{"formula": "Ga2TeS4", "sg": "C2/m", "xc": "r²SCAN+D3(BJ)", "lowest optical phonon at the zone centre (negative if imaginary) [cm⁻¹]": 44.53}
{"formula": "Ag3Pd", "sg": "Pm-3m", "xc": "r²SCAN+SOC", "remark": "doubtful", "density of states within about 0.2 eV of the Fermi level [states/eV per atom]": 0.249}
{"formula": "NiRu2W", "sg": "P4/mmm", "xc": "MACE-MPA-0 (machine-learned potential)", "remark": "without LO-TO splitting", "highest zone-center phonon frequency [cm-1]": 206}
{"formula": "PdIr2Y3", "sg": "P4/mmm", "xc": "DFT-HSE06", "volume [Å³/atom]": 20}
{"formula": "ordered Sn0.25Si0.75", "sg": "R3m", "case": "(0001) in-plane biaxial strain of +1.6%", "xc": "GW (G₀W₀@HSE06)", "theoretical band gap [eV]": 0.9}
{"formula": "MnCo3Ga4", "sg": "P4/mmm", "xc": "PET-OMat-S (machine-learned potential)", "bulk modulus [GPa]": 148}
{"formula": "CdI2-type VI2", "xc": "BEEF-vdW", "largest spin moment on one atom [μB]": 2.704}
{"formula": "rock-salt LaO", "case": "(001) in-plane biaxial strain of +3%", "xc": "DFT-r2SCAN", "density of states within about 0.2 eV of the Fermi level [states/eV per atom]": 0.530, "mean Fermi velocity [10⁵ m/s]": 6.779, "Drude plasma energy (mean over directions) [eV]": 6.448, "Drude plasma energy (in the basal plane) [eV]": 6.389, "Drude plasma energy (along c) [eV]": 6.566, "resistivity times mean free path, ρλ (mean over directions) [10⁻¹⁶ Ω m²]": 9.012}
{"formula": "Li6Br2ICl3", "sg": "P1", "xc": "r²SCAN+D3(BJ)", "remark": "doubtful: it includes the strain energy of another functional's geometry", "formation energy [eV/atom]": -1.9}
{"formula": "high-pressure δ-V2O5", "xc": "DFT-r2SCAN", "remark": "without LO-TO splitting", "highest zone-center phonon frequency [cm-1]": 966, "measured": "V2O5 (Pmmn): highest zone-centre phonon = 992 cm⁻¹ (Raman spectroscopy)"}
{"formula": "Ga2AlAg3O6", "sg": "C2/m", "xc": "DFT-HSE06", "theoretical smallest direct gap [eV]": 2.324}
{"formula": "PdRb2F5", "sg": "P4/mmm", "case": "(100) plane strained biaxially by +2.4%, remaining dimensions unchanged", "xc": "SevenNet-l3i5 (machine-learned potential)", "remark": "without LO-TO splitting", "highest zone-center phonon frequency [cm-1]": 497}